First-principles data

Calculations on monoclinic AgF3 in P2_1/c with HSE yield a calculated smallest direct gap of 1.57 eV and a calculated energy gap including spin-orbit interaction of 1.58 eV. Calculations on monoclinic Bi7MoO8(NO3)8 in Cm with HSE yield a calculated smallest direct gap of 1.33 eV. Calculations on tetragonal K2Zn13Se14 in P-4m2 with r²SCAN+rVV10 yield a calculated smallest direct gap of 1.66 eV. With HSE, we obtain for rhombohedral Ca3Cd2As2Se2 in R-3m a calculated smallest direct gap of 1.89 eV. With r²SCANh, we obtain for orthorhombic BaNb2O4 in Cmm2 a calculated smallest direct gap of 1.28 eV, a density of 6.47 g/cm^3 and a decomposition energy ΔEd (compound minus competing phases) of 35 meV atom⁻¹. With HSE, we obtain for TlBa2ReO6 in R-3 a calculated smallest direct gap of 2.29 eV. Calculations on monoclinic NbMo2O8F in Cc with HSE06+D3 yield a calculated smallest direct gap of 3.40 eV, a calculated energy gap including spin-orbit interaction of 3.36 eV, a density of 4.43 g/cm^3 and a decomposition energy ΔEd (compound minus competing phases) of 67 meV atom⁻¹. Calculations on rhombohedral Tl2Ba2O3 in R-3m with HSE yield a calculated smallest direct gap of 2.92 eV. With r²SCAN+rVV10, we obtain for hexagonal Mg2BN2Cl in P-6m2 a calculated smallest direct gap of 3.34 eV. With HSE, we obtain for hexagonal Cd(OH)F in P6_3mc a calculated smallest direct gap of 3.89 eV. Calculations on cubic perovskite AgMgF3 with HSE yield a calculated smallest direct gap of 4.93 eV. Calculations on LiIn14RuO24 in P-1 with HSE yield a calculated smallest direct gap of 2.50 eV. With HSE, we obtain for triclinic Sr7Ru12O36(O2)2 in P-1 a calculated smallest direct gap of 1.87 eV. With HSE, we obtain for rhombohedral GaCr2RhO6 in R3 a calculated smallest direct gap of 3.81 eV, a density of 6.29 g/cm^3 and a decomposition energy ΔEd (compound minus competing phases) of 28 meV atom⁻¹. Calculations on tetragonal ZnBe3Te4 in I-42m with HSE yield a calculated smallest direct gap of 2.72 eV and a calculated energy gap including spin-orbit interaction of 2.41 eV. Calculations on YAlO3 perovskite with HSE yield a calculated smallest direct gap of 7.46 eV, a calculated energy gap including spin-orbit interaction of 7.42 eV, a density of 5.37 g/cm^3 and a decomposition energy ΔEd (compound minus competing phases) of 7 meV atom⁻¹. In the lab, it shows a density of 5.37 g/cm³ (298 K, Ce-activated). Calculations on orthorhombic Sb2Te3 in Pnma with HSE06+D3 yield a calculated smallest direct gap of 0.91 eV, a calculated energy gap including spin-orbit interaction of 0.53 eV, a density of 6.81 g/cm^3 and a decomposition energy ΔEd (compound minus competing phases) of 34 meV atom⁻¹. As measured, Sb2Te3 (rhombohedral tetradymite-type, R-3m) has a band gap of 0.24 eV (300 K, tunnelling spectroscopy). As measured, Sb2Te3 (rhombohedral, R-3m) has a density of 6.5 g/cm³. With r²SCAN+rVV10, we obtain for cubic Sr8O7 in Fm-3m a calculated smallest direct gap of 1.17 eV and a calculated energy gap including spin-orbit interaction of 0.44 eV. With HSEsol, we obtain for tetragonal Ca2ZnH6 in P4_2/mnm a calculated smallest direct gap of 3.23 eV, a density of 2.23 g/cm^3 and a decomposition energy ΔEd (compound minus competing phases) of 192 meV atom⁻¹. With HSE06+D3, we obtain for rhombohedral GaTe in R3m a calculated smallest direct gap of 1.33 eV, a calculated energy gap including spin-orbit interaction of 0.54 eV, a density of 5.71 g/cm^3 and a decomposition energy ΔEd (compound minus competing phases) of 6 meV atom⁻¹. In experiments on GaTe (P63/mmc), the smallest direct gap is 1.45 eV (film, optical transmission). In experiments on GaTe (layered, C2/m), the band gap is 1.8 eV (0 K). In experiments on GaTe (monoclinic, C2/m), the density is 5.44 g/cm³. Calculations on CsAgPaSbSe2 in Cmcm with HSE yield a calculated smallest direct gap of 1.06 eV and a calculated energy gap including spin-orbit interaction of 0.65 eV. Calculations on ZrSe2 in I41/amd with HSE yield a calculated smallest direct gap of 0.89 eV, a calculated energy gap including spin-orbit interaction of 0.51 eV, a density of 5.13 g/cm^3 and a decomposition energy ΔEd (compound minus competing phases) of 170 meV atom⁻¹. Experiment gives ZrSe2 (1T, P-3m1) a band gap of 1.1 eV. Experiment gives ZrSe2 (P-3m1) a smallest direct gap of 1.61 eV. Experiment gives ZrSe2 (hexagonal, P-3m1) a density of 5.48 g/cm³. With HSE, we obtain for orthorhombic Ba2TiO4 in Pnma a calculated smallest direct gap of 5.74 eV, a calculated energy gap including spin-orbit interaction of 5.75 eV, a density of 5.16 g/cm^3 and a decomposition energy ΔEd (compound minus competing phases) of 12 meV atom⁻¹. In the lab, Ba2TiO4 (P21/c) shows a density of 5.3 g/cm³ (pycnometric). With HSE, we obtain for rhombohedral Ge4As2Te7 in R-3m a calculated smallest direct gap of 0.43 eV and a calculated energy gap including spin-orbit interaction of 0.18 eV. With HSE, we obtain for orthorhombic Sc2Te2Se in Immm a calculated smallest direct gap of 0.94 eV and a calculated energy gap including spin-orbit interaction of 0.13 eV. Calculations on CaMgTiO4 in Pnma with HSE yield a calculated smallest direct gap of 6.24 eV. With HSE, we obtain for monoclinic Hg36O35(O3) in C2 a calculated smallest direct gap of 3.02 eV, a calculated energy gap including spin-orbit interaction of 3.03 eV, a density of 9.53 g/cm^3 and a decomposition energy ΔEd (compound minus competing phases) of 31 meV atom⁻¹. With HSE, we obtain for hexagonal SrCd3B8O16 in P6_3 a calculated smallest direct gap of 5.58 eV. Calculations on SrIn2P2 in R-3m with HSE06+D3 yield a calculated smallest direct gap of 1.17 eV, a calculated energy gap including spin-orbit interaction of 1.17 eV, a density of 5.02 g/cm^3 and a decomposition energy ΔEd (compound minus competing phases) of -59 meV atom⁻¹. Calculations on hexagonal LaSF in P6_3/mmc with HSE yield a calculated smallest direct gap of 4.20 eV. Experiment gives LaSF (P4/nmm) an optical gap of 2.8 eV (at an unstated temperature). Calculations on hexagonal Sn6SiO8 in P6_3mc with HSE yield a calculated smallest direct gap of 2.58 eV, a calculated energy gap including spin-orbit interaction of 2.56 eV, a density of 5.21 g/cm^3 and a decomposition energy ΔEd (compound minus competing phases) of 49 meV atom⁻¹. With HSE06+D3, we obtain for orthorhombic Cu2ClF3 in Cmc2_1 a calculated smallest direct gap of 3.62 eV, a density of 4.28 g/cm^3 and a decomposition energy ΔEd (compound minus competing phases) of 108 meV atom⁻¹.